Mo3Se5S in #8; PBE+D3(BJ); theoretical energy band gap 0.73 eV
WSTe in #8; optB88-vdW; theoretical energy band gap 0.88 eV
ordered SnGe0.5Si1.5N4 in #6; PW91; theoretical energy band gap 1.52 eV
In2AsP in Cm; MS2; theoretical energy band gap 0.34 eV
wolframite-type scandium niobate in #13; PBE; theoretical energy band gap 3.55 eV; vs observed: optical gap 4.8 eV (from a fit with excitons, not a Tauc plot, at room temperature, by diffuse reflectance, on a powder)
SnCSi22 in #1; HSE06@PBE; theoretical energy band gap 0.97 eV
rocksalt thallous iodide, (001) facet, 14.2 Å slab; SCAN; theoretical energy band gap 2.80 eV; vs observed: bulk TlI (Cmcm): band gap 2.8 eV
Li2SiO3 (lithium metasilicate) in #36; HSE06@PBE; theoretical energy band gap 7.17 eV